DFT results

Formula & Symmetry & Case & Functional & Result & experiment \\
\hline
Zn3F7 & Pmmm & - & r²SCAN+rVV10, from the optical spectrum & plasma frequency ωp of the free electrons 2.25 eV & - \\
RbSbCl3F & P21/m & - & HSE06 & calculated energy gap 3.43 eV & - \\
Hg3Te2S & Imm2 & temperature: 300, doping: 20 & r2SCAN & n-type conductivity mass at 300 K and a doping level of 10²⁰ cm⁻³ 0.24 m₀; Nv*K* for electrons (n = 10²⁰ cm⁻³, T = 300 K) 0.6; peak thermoelectric power factor (PF) for electrons along the most favorable axis at 300 K with a constant relaxation time of 10 fs 1.7 μW/(cm K²); p-type conductivity mass at 300 K and a doping level of 10²⁰ cm⁻³ 0.51 m₀; complexity factor (p-type, 10²⁰ carriers/cm³, 300 K) 1.5; (S²σ)_max for hole doping along the highest-PF axis (CRTA, τ = 10 fs, T = 300 K) 8.2 μW/(cm K²) & - \\
Pd2Hg & Immm & - & PBEsol & 300 K nanowire resistivity for a square cross section 8 nm on a side 10.1 μΩ-cm & - \\
Nb4B7 & P-6m2 & - & r2SCAN & solar absorptance of a flat surface 44 %; negative of the ratio of the real to the imaginary part of the permittivity at 633 nm 0.00; 633 nm reflectivity 54 % & - \\
CoSCl6 & R-3 & - & r2SCAN & largest atom-resolved magnetic moment 2.53 Bohr magnetons; magnetization 0.00 T; ferromagnetic stabilization energy relative to the lowest competing magnetic order -5 meV per magnetic atom & - \\
CaCd3 & Pm-3m & - & r2SCAN & mass density 6.37 g/cm³; formation energy ΔEcp relative to the most competing phases 75 meV/atom; cohesive energy (E_coh) 1.56 eV per atom; total density of states (TDOS) at EF 0.50 per eV per atom & - \\
NaHoIn6 & P4/mmm & - & a learned potential, quasi-harmonic to first order, on a structure that the potential relaxed and DFT didn't & average linear thermal expansion coefficient at 300 K (machine-learning potential) 26.3 10⁻⁶/K; Grüneisen γ (300 K, ML potential) 2.19; MLIP-predicted isochoric thermal pressure coefficient at 300 K 3.69 MPa/K; MLIP-predicted coefficient of thermal expansion αa at 300 K 24.9 10⁻⁶/K; coefficient of thermal expansion in the b direction at 300 K calculated with a machine learning interatomic potential 24.9 10⁻⁶/K; MLIP-predicted c-axis CTE at 300 K 29.1 10⁻⁶/K & - \\
BaSn3I8 & R-3m & - & r²SCAN+rVV10 & mass density 4.85 g/cm³; formation energy ΔEcp relative to the most competing phases 49 meV/atom; cohesive energy (E_coh) 2.89 eV per atom & - \\
TlF & P213 & - & HSE06 & calculated minimum direct band gap 3.76 eV & - \\
TlFeS2 & P42/mmc & - & r²SCAN+rVV10 & largest atom-resolved magnetic moment 3.36 Bohr magnetons; magnetization 0.00 T; ferromagnetic stabilization energy relative to the lowest competing magnetic order -503 meV per magnetic atom & TlFeS2 (C2/m): ordered moment = 1.85 μB (powder, for Fe, neutron diffraction) \\
SrCeV2O8 & I-4m2 & - & r2SCAN & calculated energy gap 1.82 eV & - \\
RbPb3O3F3 & R3 & - & HSE06 & calculated energy gap 1.93 eV & - \\
AgTiO(BO3) & P63 & - & r2SCAN & mass density 4.18 g/cm³; formation energy ΔEcp relative to the most competing phases 146 meV/atom; cohesive energy (E_coh) 5.83 eV per atom & - \\
Bi2SI & R-3m & - & rev-vdW-DF2 & magnetic moment 0.00 μB/atom & - \\
AuSb7Te & P3m1 & - & r2SCAN & solar absorptance of a flat surface 26 %; negative of the ratio of the real to the imaginary part of the permittivity at 633 nm 0.73; 633 nm reflectivity 76 %; visible light transmittance of a film 10 nm thick 14 %; polarization contrast in reflectance at 633 nm 2 points; average interband ε2 from 800 to 2500 nm 75.1 & - \\